[HSE06+D3(BJ)] C6H8N2 in P21/c, at 6 GPa: calculated minimum direct energy gap = 3.789 eV
[mBEEF] monoclinic AgNa5As2S8 in Pm, uniaxially strained by +1.5% along [010], zero transverse strain: calculated minimum direct energy gap = 2.183 eV
[hybrid DFT (HSE06)] Mg2SnCdSe4 in C2/m, -0.75% biaxial strain in the (010) plane: calculated minimum direct energy gap = 2.150 eV, elastic strain energy = 0.994 meV atom⁻¹, average in-plane normal stress (+ tensile, − compressive) = -0.882 GPa
[hybrid DFT (HSE06)] tetragonal Ga4Pb4GeS12 in P-42_1c, (001) biaxial strain, ε = +2.4%: calculated minimum direct energy gap = 3.378 eV, elastic strain energy = 4.833 meV atom⁻¹, average in-plane normal stress (+ tensile, − compressive) = 1.235 GPa [lab value: unstrained Ga4Pb4GeS12 (P-421c): band gap = 2.35 eV (optical spectrum)]
[DFT (r2SCAN)] tetragonal NiRbCsH4 in I-4m2: calculated minimum direct energy gap = 1.554 eV
[B1WC] SnZnSe2 in P3m1: calculated minimum direct energy gap = 0.954 eV
[HSE06+D3(BJ)] monoclinic C6H5ClN2O2 in Pc, pressure: 0.5 GPa: calculated minimum direct energy gap = 2.416 eV
[hybrid DFT (HSE06)] tetragonal Ta2SrO6 in P4/mmm: calculated minimum direct energy gap = 4.182 eV, G_H = 104.4 GPa, Young's modulus (Voigt–Reuss–Hill average) = 270.8 GPa, elastic constant C11 = 469.8 GPa, elastic constant C12 = 69.08 GPa, elastic constant C13 = 119.9 GPa [lab value: Ta2SrO6 (orthorhombic, Pnma): band gap = 4.4 eV]
[evGW0@PBEsol] monoclinic C6H10Se6 in C2, pressure: 6 GPa: calculated minimum direct energy gap = 2.104 eV
[PBEsol+D3] orthorhombic CdMgTe2 in Amm2, +3% uniaxial strain parallel to [010]: calculated minimum direct energy gap = 1.265 eV
[DFT (PBEsol)] Ba2SrCdTe4 in P2/m: calculated minimum direct energy gap = 0.790 eV
[hybrid DFT (HSE06)] trigonal Hg3Cd3SSe5 in P3m1: calculated minimum direct energy gap = 0.593 eV, hole effective mass m_h* harmonically averaged over directions = 0.164 m₀
[DFT (LDA)] InF3 in R-3c, -1% biaxial strain in the (0001) plane: calculated minimum direct energy gap = 3.882 eV [lab value: unstrained InF3 (R-3c): band gap = 8.2 eV]
[M05-2X] monoclinic Zn4Cd3Te7 in Cm: calculated minimum direct energy gap = 4.153 eV
[HSE06@PBE] trigonal AlBN2 in P3m1: calculated minimum direct energy gap = 6.603 eV
[hybrid DFT (HSE06)] trigonal PbTeWO6 in P3: calculated minimum direct energy gap = 4.224 eV, hole effective mass m_h* harmonically averaged over directions = 1.315 m₀
[r2SCAN-L] trigonal Be7HgS6Se2 in P3m1: calculated minimum direct energy gap = 1.135 eV
[r2SCANh] monoclinic W3Se3S2Te in Cm, +4.5% shear deformation between [100] and [010]: calculated minimum direct energy gap = 1.843 eV, optical transition energy (median) = 4.983 eV
[hybrid DFT (HSE06)] tetragonal Sc2Sr3O5Te in P4/mmm: calculated minimum direct energy gap = 3.363 eV, G_H = 48.79 GPa, Young's modulus (Voigt–Reuss–Hill average) = 123.6 GPa, elastic constant C11 = 175.1 GPa, elastic constant C12 = 96.39 GPa, elastic constant C13 = 45.37 GPa
[GLLB-SC] Al2SeS, sheet, on the lattice of Ga2SeS: calculated minimum direct energy gap = 4.181 eV
[PBE0@PBE] monoclinic WTeO6 in P2/m: calculated minimum direct energy gap = 3.498 eV
[HSE06@PBE] C6NH6Br3 in P21/m: calculated minimum direct energy gap = 4.459 eV
[MN15] Au3PSSe3 in Cm (remark: doubtful): calculated minimum direct energy gap = 3.081 eV
[HSE06+D3] triclinic C8H16N2O8S2 in P-1: calculated minimum direct energy gap = 4.796 eV
[DFT (r2SCAN)] orthorhombic Zn3PbSSe3 in Pmm2, +0.5% uniaxial strain parallel to [010]: calculated minimum direct energy gap = 1.780 eV
[DSH] triclinic C7H6FN3O4S2 in P1: calculated minimum direct energy gap = 6.541 eV
[hybrid DFT (HSE06)] trigonal ZnCdMg2O4 in P3m1, (0001) biaxial strain, ε = +2.4%: calculated minimum direct energy gap = 2.260 eV, hole effective mass m_h* harmonically averaged over directions = 1.194 m₀
[hybrid DFT (HSE06)] tetragonal AuCuRb2I6 in I4/mmm: calculated minimum direct energy gap = 1.470 eV
[hybrid DFT (HSE06)] orthorhombic SnIrCuSe4 in Imma: calculated minimum direct energy gap = 0.947 eV
[DD-r2SCANH] monoclinic C4H3N3 in Pc: calculated minimum direct energy gap = 7.498 eV
[HSE12s] rhombohedral AuAg3S2 in R32: calculated minimum direct energy gap = 2.557 eV, hole effective mass m_h* harmonically averaged over directions = 0.816 m₀
[AM05] monoclinic Cu2SiS3 in Cc: calculated minimum direct energy gap = 1.454 eV [lab value: band gap = 2.56 eV (powder)]